First-principles data

rock-salt YSb (space group Fm-3m) was studied in DFT (PBE), where its V/N equals 30 Å3/atom. Experiment gives it a volume of 29.28 Å³/atom (diffraction).
Within r2SCAN+D3(BJ), Cd3Br4Cl2 (space group P-1) is found to have a V/N of 28 Å3/atom.
half-Heusler PtTiGe was studied in PET-OMAD-S (machine-learned potential), where its V/N equals 17 Å3/atom.
orthorhombic ordered Ge0.5Si0.5O2 (space group C2221, no. 20) was studied in DFT (LDA), where its V/N equals 13 Å3/atom.
Within PET-OMat-S (machine-learned potential), orthorhombic WCoP (space group Pnma, no. 62) is found to have a V/N of 12 Å3/atom.
Within PET-MAD-S 1.6 (machine-learned potential), trigonal silicon carbide (space group P3m1, no. 156) is found to have a V/N of 11 Å3/atom. As measured, SiC (R3m) has a volume of 10.33 Å³/atom (diffraction).
monoclinic NiFe2C (space group Cc, no. 9) was studied in PET-OMat-S (machine-learned potential), where its V/N equals 10 Å3/atom.
Within PET-OMat-S (machine-learned potential), cesium hexaiodostannate double perovskite is found to have a V/N of 49 Å3/atom. When it is measured, the volume is 43.67 Å³/atom (293 K, diffraction).
Within DFT (PBE), tetragonal Ga3As2Sb (space group I-4m2, no. 119) is found to have a V/N of 26 Å3/atom.
trigonal Nb2MgPbSr2O9 (space group P-3m1, no. 164) was studied in DFT (PBE), where its V/N equals 13 Å3/atom.
cubic Cd2RbCsBr6 (space group Fm-3m, no. 225) was studied in DFT (PBEsol), where its V/N equals 33 Å3/atom.
Within MACE-MPA-0 (machine-learned potential), orthorhombic Ge2NbTiO8 (space group C222, no. 21) is found to have a V/N of 12 Å3/atom.
Within DFT (PBEsol), hexagonal PtBaSb (space group P-6m2, no. 187) is found to have a V/N of 29 Å3/atom.
Within DFT (PBEsol), orthorhombic GaIn2Sc2Y2N7 (space group Imm2, no. 44) is found to have a V/N of 12 Å3/atom.
orthorhombic ordered Li0.5Na1.5O (space group Ibam, no. 72) was studied in MACE-MPA-0 (machine-learned potential), where its V/N equals 15 Å3/atom.
Within DFT (PBEsol), β-Ge3N4 (space group P63/m) is found to have a V/N of 12 Å3/atom.
monoclinic Al2In3ScY2N8 (space group Pm, no. 6) was studied in DFT (PBEsol), where its V/N equals 12 Å3/atom.
trigonal Pb7Na2 (space group P-3m1, no. 164) was studied in DFT (PBE), where its V/N equals 35 Å3/atom.
tetragonal Al8Zn2NiCu (space group P422, no. 89) was studied in PET-OMat-S (machine-learned potential), where its V/N equals 15 Å3/atom.
orthorhombic ordered PbTe0.75Se0.25 (space group Pmmm, no. 47) was studied in DFT (r2SCAN), where its V/N equals 34 Å3/atom.
Within DFT (LDA), monoclinic Sn2Pb3Se5 (space group C2/m, no. 12) is found to have a V/N of 26 Å3/atom.
Within MACE-MPA-0 (machine-learned potential), PdNi5 (space group P2/m) is found to have a V/N of 12 Å3/atom.
Within DFT (PBE), Nb2As3P (space group C2/m) is found to have a V/N of 18 Å3/atom.
tetragonal AuAg (space group P4/mmm, no. 123) was studied in RPBE, where its V/N equals 18 Å3/atom.
Within DFT (PBE), trigonal ordered Mg0.5Zn0.5O (space group P3m1, no. 156) is found to have a V/N of 12 Å3/atom.
rhombohedral AlInO3 (space group R32, no. 155) was studied in r2SCAN+D3(BJ), where its V/N equals 10 Å3/atom.
TiNbO4 (space group Pc) was studied in DFT (PBEsol), where its V/N equals 11 Å3/atom.
Within EAM (force field), AlFe3Co (space group Cm) is found to have a V/N of 12 Å3/atom.
Within DFT (PBEsol), tetragonal AlCuCoTi (space group P4mm, no. 99) is found to have a V/N of 13 Å3/atom.
GeSi2N4 (space group I-42d) was studied in SevenNet-l3i5 (machine-learned potential), where its V/N equals 10 Å3/atom.
alpha-titanium was studied in EAM (force field), where its V/N equals 18 Å3/atom. Experimentally, it has a volume of 17.64 Å³/atom (diffraction).
Within MACE-MPA-0+D3(BJ) (machine-learned potential), rhombohedral AlScBiLaO6 (space group R3, no. 146) is found to have a V/N of 12 Å3/atom.